Calculated properties

Calculations on substitutional H on the O site (site 3 of 3) in Ba$_3$Ti$_2$O$_7$ (space group Fmm2, orthorhombic) (1 out of 14) with r²SCAN yield a unit-cell parameter a of 5.677 Å, a unit-cell parameter b of 21.41 Å, a c lattice constant of 5.679 Å, a mean dopant–neighbour distance over the 2 closest atoms of 2.175 Å and a volumetric strain based on volume per atom of 0.091 %.
With PBEsol, we obtain for the (010) surface of Al5InN6 (space group C2/m) (8.9 Å film) an IP of 4.50 eV.
When unstrained SiO2 (P42/mnm) is measured, the optical gap is 8.75 eV (single crystal, 290 K, optical absorption threshold). With PBE, we obtain for stishovite (SiO2) (space group P42/mnm) (under +1% of biaxial strain in the (001) plane) a theoretical widest band gap in the vicinity of the Fermi level of 4.907 eV and a theoretical HOMO-LUMO gap of 4.907 eV.
With PW91, we obtain for the (010) surface plane of CoFe (space group Cmmm, orthorhombic) (t$_{film}$ = 4.0 Å) a net magnetization of 2.29 μB per atom.
With AM05, we obtain for the (0001) surface plane of ordered In$_{0.25}$Al$_{0.75}$ (space group P6$_3$/mmc, hexagonal) (t$_{film}$ = 10.3 Å) (remark: doubtful) a near-Fermi-level density of states (DOS, window half-width ≈ 0.2 eV) of 0.553 states/eV per atom.
With PW91, we obtain for the (100) surface plane of InGa$_2$N$_3$ (space group Cmc2$_1$, orthorhombic) (t$_{film}$ = 15.0 Å) (remark: doubtful: it includes the strain energy of another functional's geometry) a surface formation energy of 1.59 J/m².
With PET-OMAD-S (machine-learned potential), we obtain for the neutral N vacancy (site 5 of 6) in ordered SnGe$_{1.5}$Si$_{0.5}$N$_4$ (space group Cm, monoclinic) (28-atom supercell, referenced to the pure elements) a defect formation enthalpy ΔH$_f$ of 1.62 eV.
With PBE, we obtain for MnInV$_2$O$_8$ (space group C2/m, monoclinic) a hole effective mass m$_h$* harmonically averaged over directions of 1.631 m0 and a maximum local spin moment of 3.687 Bohr magnetons.
Calculations on the neutral Zn vacancy (next to 8 Cd, 2 Pd and 2 Zn) in PdPtCd$_4$Zn$_2$ (space group Pmm2, orthorhombic) (32-atom supercell, referenced to the pure elements) with PBE yield a defect formation enthalpy ΔH$_f$ of 0.10 eV.
Calculations on Zr$_6$CN$_5$ (space group C2/m, monoclinic) with SevenNet-0 (machine-learned potential) (remark: without LO-TO splitting) yield an ω$_{max}$(Γ) of 539 cm⁻¹.
Calculations on the (101) surface plane of CsFe$_2$As$_2$ (space group I4/mmm, tetragonal) (t$_{film}$ = 7.2 Å) with PBE yield a near-Fermi-level density of states (DOS, window half-width ≈ 0.2 eV) of 0.760 states/eV per atom, a spin polarization ratio near the Fermi energy of -46.16 % and a maximum local spin moment of 2.220 Bohr magnetons.
With PBEsol, we obtain for Se substituting for Cl in Rb2ClI (space group P4/mmm) (1 in 8) a total magnetic moment per cell of 1 Bohr magnetons.
With SCAN, we obtain for the (0001) surface plane of MoSn$_2$ (space group P6$_2$22, hexagonal) (t$_{film}$ = 7.4 Å) an E$_{vac}$ − E$_F$ of 4.21 eV.
As measured, bulk GaP (F-43m) has a smallest direct gap of 2.77 eV (E0 transition). Calculations on the (110) surface plane of zinc-blende GaP (space group F$\bar{4}$3m, cubic) (t$_{film}$ = 7.8 Å) with r²SCAN yield a theoretical min. direct gap of 2.168 eV.
With PBEsol, we obtain for ZrS2 (space group Pca21) a mean atomic volume of 19.4 A^3/atom.
Calculations on Zr$_3$MoC$_4$ (space group C2/m, monoclinic) with PET-OMAD-S (machine-learned potential) yield a modulus of rigidity (Hill average) of 152.3 GPa, a VRH Young's modulus of 376.4 GPa, a Poisson's ratio (Voigt–Reuss–Hill average) of 0.235, a speed of sound (longitudinal, polycrystalline) of 7.784 km s⁻¹, a speed of sound (shear waves, polycrystal) of 4.579 km s⁻¹ and a Debye temperature from elastic wave velocities of 661.2 K.
Calculations on the (100) surface plane of AlCu (space group C2/m, monoclinic) (t$_{film}$ = 7.6 Å) with r²SCAN yield an E$_{vac}$ − E$_F$ of 4.60 eV.
With PET-OMat-S+D3(BJ) (machine-learned potential), we obtain for the (001) surface of ZrHfO4 (space group P2/c) (10.6 Å film) a surface formation energy of 1.41 J/m².
Calculations on ordered CdS$_{0.6}$Se$_{0.4}$ (space group R$\bar{3}$m, rhombohedral) with PBE yield a unit-cell parameter a of 3.957 Å, a c lattice constant of 48.59 Å, a crystal density of 6.170 g/cm^3, an average nearest-neighbor distance ⟨d$_{NN}$⟩ of 2.786 Å and a minimum nearest-neighbour distance of 2.770 Å.
Calculations on ordered W$_{0.5}$Mo$_{0.5}$GeSi (space group Amm2, orthorhombic) with r2SCAN+SOC yield a near-Fermi-level density of states (DOS, window half-width ≈ 0.4 eV) of 0.148 states/eV per atom.
With PBE, we obtain for ordered Mg$_{0.8}$Zn$_{0.2}$S$_{0.6}$Se$_{0.4}$ (space group Cm, monoclinic) a hole effective mass m$_h$* harmonically averaged over directions of 0.787 m0.
With r²SCAN, we obtain for the (100) surface plane of TiVGe$_2$Si$_2$ (space group C2, monoclinic) (t$_{film}$ = 6.2 Å) a near-Fermi-level density of states (DOS, window half-width ≈ 0.2 eV) of 0.627 states/eV per atom.
With EAM (force field), we obtain for the (010) surface of CoNi2Al3 (space group Cmmm) (12.3 Å film) a surface formation energy of 1.07 J/m².
Calculations on ordered PbHf$_{0.5}$Ti$_{0.5}$O$_3$ (space group I4/m, tetragonal) with PBEsol yield a theoretical energy band gap of 2.12 eV.